DFT results

r2SCAN predicts that K<sub>3</sub>Sr(BO<sub>3</sub>)<sub>2</sub> (P-3m1, No. 164) has a magnetic ordering (Curie) temperature of 37 K, a mean-field ordering temperature of 136 K, a Θ<sub>CW</sub> of 136 K, an energy span of the magnon dispersion of 617 meV, a spin-wave stiffness constant D of 133 meV Å² and a magnetic exchange stiffness (A<sub>ex</sub>) of 0.27 pJ/m.
r2SCAN gives V5Si3 (P63/mcm) a magnetic ordering (Curie) temperature of 112 K, a Θ<sub>CW</sub> of 2.3 K, a spin-wave stiffness constant D of 499 meV Å² and a magnetic exchange stiffness (A<sub>ex</sub>) of 3.7 pJ/m.
r2SCAN predicts that Ba<sub>4</sub>CaHf<sub>3</sub>O<sub>12</sub> (Im-3m, No. 229) has a magnetic ordering (Curie) temperature of 121 K, a spin-wave stiffness constant D of 1420 meV Å² and a magnetic exchange stiffness (A<sub>ex</sub>) of 3.7 pJ/m.
r2SCAN gives Ti<sub>4</sub>SnSe<sub>8</sub> (R-3m, No. 166) a magnetic ordering (Curie) temperature of 134 K.
r2SCAN predicts that Y<sub>2</sub>CoIrGa (Imm2, No. 44) has a magnetic ordering (Curie) temperature of 147 K.
r2SCAN gives V<sub>5</sub>Cr<sub>4</sub>Mn (P4/mmm, No. 123) a magnetic ordering (Curie) temperature of 1140 K, a spin-wave stiffness constant D of 1390 meV Å² and a magnetic exchange stiffness (A<sub>ex</sub>) of 12 pJ/m.
r2SCAN gives Cr2Co3Zn (P4/mmm) a magnetic ordering (Curie) temperature of 312 K, a spin-wave stiffness constant D of 194 meV Å² and a magnetic exchange stiffness (A<sub>ex</sub>) of 6.8 pJ/m.
r2SCAN+U predicts that EuOs4Sb12 (Im-3) has a magnetic ordering (Curie) temperature of 30 K, a mean-field ordering temperature of 35 K, a Θ<sub>CW</sub> of 35 K and an energy span of the magnon dispersion of 3.7 meV. Measurements on it find a Curie temperature of 9 K (by magnetisation measurements, on a single crystal) and a Curie-Weiss temperature of 8 K (filled skutterudite).
r2SCAN gives Ba<sub>2</sub>YO<sub>4</sub> (I4/mmm, No. 139) a magnetic ordering (Curie) temperature of 60 K.
r2SCAN gives Ba2Pt3SbO12 (R-3m) a magnetic ordering (Curie) temperature of 132 K, a spin-wave stiffness constant D of 175 meV Å² and a magnetic exchange stiffness (A<sub>ex</sub>) of 0.83 pJ/m.
r2SCAN predicts that Zr<sub>4</sub>CoGe (P4/mcc, No. 124) has a magnetic ordering (Curie) temperature of 32 K, a mean-field ordering temperature of 35 K, a Θ<sub>CW</sub> of 35 K and an energy span of the magnon dispersion of 71 meV.
r2SCAN gives ScTi2Pd3 (Cmmm) a magnetic ordering (Curie) temperature of 104 K.
r2SCAN predicts that Ba<sub>2</sub>YPtO<sub>6</sub> (Fm-3m, No. 225) has a magnetic ordering (Curie) temperature of 162 K, a spin-wave stiffness constant D of 463 meV Å² and a magnetic exchange stiffness (A<sub>ex</sub>) of 1.3 pJ/m.
r2SCAN gives TlNi<sub>2</sub>SbO<sub>6</sub> (R3, No. 146) a magnetic ordering (Curie) temperature of 116 K, a mean-field ordering temperature of 177 K, a Θ<sub>CW</sub> of -186 K and an energy span of the magnon dispersion of 47 meV.
r2SCAN gives Bi<sub>2</sub>NiTcO<sub>6</sub> (P2<sub>1</sub>/c, No. 14) a magnetic ordering (Curie) temperature of 71 K, a mean-field ordering temperature of 113 K, a Θ<sub>CW</sub> of -144 K, an energy span of the magnon dispersion of 36 meV, a spin-wave stiffness constant D of 196 meV Å² and a magnetic exchange stiffness (A<sub>ex</sub>) of 0.64 pJ/m.
r2SCAN gives La2CrC2 (P42/mnm) a magnetic ordering (Curie) temperature of 261 K, a mean-field ordering temperature of 344 K and a Θ<sub>CW</sub> of 344 K.